First-principles data

rev-vdW-DF2 run on 2H-MoTe2 finished: calculated bandgap energy = 0.65 eV [lab value: band gap = 0.83 eV (2H hexagonal)]
DFT-LDA run on ordered SnSe1.25S0.75 in Cm, free-standing 2D crystal, 1 layer thick (remark: doubtful) finished: EA = 5.59 eV
HSE06 hybrid DFT run on Sc2Sb2SeTe5 in Cm, (010) surface, 4.0 Å film finished: ionization potential (IP) = 5.41 eV
DFT (PBE) run on LiAlF4, (110)-oriented film, ≈9 Å thick, F → Cl substitution at the outermost F sites finished: EA = 2.79 eV